Computed values

formula  space group  case  measured  method  remark  result
CsKIn2Pb2  P4mm  -  -  PBEsol  -  average volume per atom 36.9 Å³ per atom
hexagonal SnCuY3S7  P6_3  -  -  mBEEF  doubtful: it includes the strain energy of another functional's geometry  E_form -1.59 eV per atom
orthorhombic Ru2MoNb3  Cmmm  -  -  PBEsol  -  average DOS within approximately ±0.2 eV of the Fermi level 0.756 states/eV per atom; Hill-averaged shear modulus G_H 91.62 GPa; Young's modulus (Voigt–Reuss–Hill average) 245.0 GPa; VRH Poisson's ratio 0.337; isotropic aggregate V_P 6.054 km/s; transverse wave speed c_T in a polycrystalline solid 3.002 km/s
triclinic GaAl2Zn9  P-1  -  -  HISS  -  average volume per atom 15.5 Å³ per atom
monoclinic TlFrIBr  P2/m  -  -  HSE06  doubtful  hole eff. mass (directional harmonic avg.) 1.092 m₀
rhombohedral ordered AlP0.75Sb0.25  R3m  -1.2% axial strain in the [0001] direction  -  PBEsol  -  frequency of the lowest Γ-point optical mode (negative values denote imaginary frequencies) 50.74 cm^-1; average κ_L at 300 K 23.00 W m⁻¹ K⁻¹; lattice thermal conductivity perpendicular to the c axis at 300 K 30.15 W m⁻¹ K⁻¹; average lattice thermal conductivity of the isotopically pure crystal at 300 K 23.19 W m⁻¹ K⁻¹
hexagonal AlRbSi  P6_3/mmc  -  -  vdW-DF3-opt2  -  average volume per atom 30.0 Å³ per atom
tetragonal ordered Ga0.5Al0.5P  P-4m2  -  -  PBEsol  -  frequency of the lowest Γ-point optical mode (negative values denote imaginary frequencies) 116.5 cm^-1; average κ_L at 300 K 46.40 W m⁻¹ K⁻¹; lattice thermal conductivity perpendicular to the c axis at 300 K 48.99 W m⁻¹ K⁻¹; κ_L along the c axis at 300 K 41.22 W m⁻¹ K⁻¹; average lattice thermal conductivity of the isotopically pure crystal at 300 K 47.48 W m⁻¹ K⁻¹
cubic TaKO3  -  -1.2% axial strain in the [001] direction  unstrained TaKO3 (Pm-3m): electronic permittivity = 4.3 (single crystal, infrared reflectivity); unstrained TaKO3 (cubic, Pm-3m): refractive index = 2.24 (single crystal, at 623 nm)  PBEsol  -  one-third of the trace of the high-frequency dielectric tensor 5.441; long-wavelength index of refraction (isotropic average) 2.333; optical anisotropy Δn (n_e − n_o) -0.009
monoclinic InAlGaB2N5  Cm  -0.8% equibiaxial strain in (001)  -  PBEsol  -  calculated VBM–CBM gap 1.87 eV
trigonal Au2AgPd9  P-3m1  -  -  r2SCAN  -  average volume per atom 15.5 Å³ per atom
trigonal ZnHgMg2S4  P3m1  -  -  MACE-MPA-0 (machine-learned potential)  -  E_form -0.93 eV per atom
ScAu2Ga  Fm-3m  -  -  PBEsol  -  bulk modulus B 124 GPa
trigonal ZnCd2Se2Te  P3m1  -  -  PET-MAD-S 1.6 (machine-learned potential)  without LO-TO splitting  highest-frequency Γ mode without LO–TO splitting 214 cm^-1
TiNi5  Cmmm  -1% uniaxial strain along [001]  -  MEAM (force field)  -  average volume per atom 11.6 Å³ per atom
monoclinic TlHg2LiSe2O2  C2  -  -  MACE-MPA-0 (machine-learned potential)  -  bulk modulus B 49 GPa
rhombohedral ZnCd2MgSe4  R3m  -  -  r2SCAN  -  frequency of the lowest Γ-point optical mode (negative values denote imaginary frequencies) 28.35 cm^-1; one-third of the trace of the high-frequency dielectric tensor 5.880; long-wavelength index of refraction (isotropic average) 2.425
tetragonal CuTiHf  P4/nmm  -  -  r2SCAN+SOC  -  average DOS within approximately ±0.2 eV of the Fermi level 0.501 states/eV per atom
B2 CoGa  Pm-3m  +4.5% shear strain between [001] and [110]  -  r2SCAN  without LO-TO splitting  highest-frequency Γ mode without LO–TO splitting 275 cm^-1
wurtzite ZnSe  -  -  ZnSe (α, F-43m): formation enthalpy = -0.8177 eV/atom (298.15 K, second-law evaluation, uncertainty 13, torsion-effusion vapour pressure)  HSE06  doubtful: it includes the strain energy of another functional's geometry  E_form -0.86 eV per atom
monoclinic ordered GeS0.8Te0.2  C2/m  -  -  HSEsol  doubtful: the gap is so narrow that the bands may be inverted  hole eff. mass (directional harmonic avg.) 0.039 m₀
ZrAl2  P6/mmm  -  ZrAl2 (P63/mmc): band gap = 0 eV (a metal, no gap)  SCAN  -  calculated VBM–CBM gap 0.00 eV
tetragonal Cu2RhW  P4/mmm  -  -  r2SCAN  -  phonon-limited basal-plane resistivity at 300 K 32.48 μΩ-cm; phonon resistivity ρ_ph parallel to c at T = 300 K 76.99 μΩ-cm; λ 0.877; average distance an electron travels between collisions at 300 K 1.968 nm
trigonal ordered Si0.4375Ge0.5625  P3m1  +0.8% axial strain in the [0001] direction  -  WC  -  E_strained − E_unstrained 0.743 meV per atom; applied uniaxial stress (σ > 0 for tension) 1.399 GPa